Computed values

When BiSnTl (R3m) is calculated with PET-OMat-S (machine-learned potential), the bulk modulus K is 17 GPa.
We ran rVV10 on HfVSe3Te (P3m1) (on the lattice of HfTaSe3Te) and found that its bulk modulus K is 29 GPa.
We ran GGA-PBEsol on Hg2S6SnZn3 (P1) and found that its bulk modulus K is 61 GPa.
We ran r²SCAN on Ag6InV (P4/mmm) (remark: not the ground state) and found that its bulk modulus K is 97 GPa.
We ran PET-OMat-S (machine-learned potential) on In2GeF6 (C2/m) and found that its bulk modulus K is 16 GPa.
When Ti2Ru4Ni2B (I4/mmm) is calculated with r²SCAN, the bulk modulus K is 251 GPa.
When AuMo3 (Pm-3n) is calculated with GGA-PBEsol, the bulk modulus K is 266 GPa.
We ran MACE-MPA-0 (machine-learned potential) on Ti5Ge3O (P63/mcm) and found that its bulk modulus K is 167 GPa.
When Ni6PtW (P4/mmm) is calculated with EAM (force field), the bulk modulus K is 213 GPa.
When CaSnCl4 (C2/m) is calculated with r2SCAN+rVV10, the bulk modulus K is 19 GPa.
When PdRuSc2 (Fm-3m) is calculated with vdW-DF-C09, the bulk modulus K is 145 GPa.
When Cu4MnPd3 (Immm) is calculated with MACE-MPA-0 (machine-learned potential), the bulk modulus K is 137 GPa.
We ran GGA-PBEsol on TaGe (Fm-3m) and found that its bulk modulus K is 166 GPa.
We ran PET-MAD-S 1.6 (machine-learned potential) on CaF6NaY (P3) and found that its bulk modulus K is 88 GPa.
When CoCu2Ni2 (I4mm) is calculated with PET-OMat-S (machine-learned potential), the bulk modulus K is 177 GPa.
When CaIn2Te4 (I422) is calculated with HSE, the bulk modulus K is 26 GPa.
When NbRu8 (I4/mmm) is calculated with PET-MAD-S 1.6 (machine-learned potential), the bulk modulus K is 248 GPa.
When AgGaTe2 (silver gallium ditelluride) (P-4m2) is calculated with vdW-DF3-opt2, the bulk modulus K is 45 GPa. In the lab, AgGaTe2 (I-42d) shows a bulk modulus of 41.2 GPa (by x-ray diffraction under pressure, on a powder).
We ran LDA on AgAu4Sn (F-43m) and found that its bulk modulus K is 137 GPa.
We ran MACE-MPA-0 (machine-learned potential) on CdB2O4 (cadmium metaborate) (Cccm) and found that its bulk modulus K is 117 GPa.
We ran MACE-MPA-0 (machine-learned potential) on Ca3NP2Y (Immm) and found that its bulk modulus K is 64 GPa.
We ran MACE-MPA-0 (machine-learned potential) on FePd3Cu (Cmcm) and found that its bulk modulus K is 162 GPa.
We ran SevenNet-l3i5 (machine-learned potential) on Ga2In3N5 (I-4m2) and found that its bulk modulus K is 142 GPa.
When As4Ga2Sr3 (C2/m) is calculated with PET-OMAD-S (machine-learned potential), the bulk modulus K is 37 GPa.